formula	symmetry	system	method	remark	E_vac − E_CBM [eV]	observed
Sb2O2BrI	P4mm	nanosheet, 2 layers	PBE+D3(BJ)	doubtful	5.35	-
chalcopyrite AgAlS2	I-42d	(110) surface, 8.0 Å film	PBEsol+D3(BJ)	-	4.00	-
Si2CGe	Cm	(010) slab, 3.5 Å film	GGA-PBE	-	3.93	-
TiHf2S3Se3	Cm	nanosheet, 2 layers	vdW-DF	doubtful	5.56	-
4H-carborundum	P63mc	(10-10) slab, 8.1 Å film, hydrogen-capped	WC	-	2.32	-
NbTaO5	Cm	(010) slab, 5.8 Å film	GGA-PBE	-	3.73	-
3C-gallium monophosphide	-	(110) slab, 13.5 Å film	vdW-DF-C09	-	4.32	electron affinity = 3.74 eV ((110) face, photoemission ionisation energy less the band gap)
zincblende BiTl	-	(110) slab, 4.8 Å film	rVV10	-	4.07	-
gallium(III) antimonide	-	thin film exposing the (11-20) face, about 8 Å thick, with As for the outermost Sb	HSE	-	3.63	-
α-lithium metagallate	-	(11-20) slab, 5.8 Å film	GGA-PBEsol	-	3.49	-
chalcopyrite NaPN2	-	(110) slab, 8.8 Å film	HSE06+D3(BJ)-ATM	-	1.75	-
β-Ga2O3	C2/m	(100) surface, 12.1 Å film	rSCAN	-	4.93	electron affinity = 4 eV (single crystal, (100) face, photoemission spectroscopy)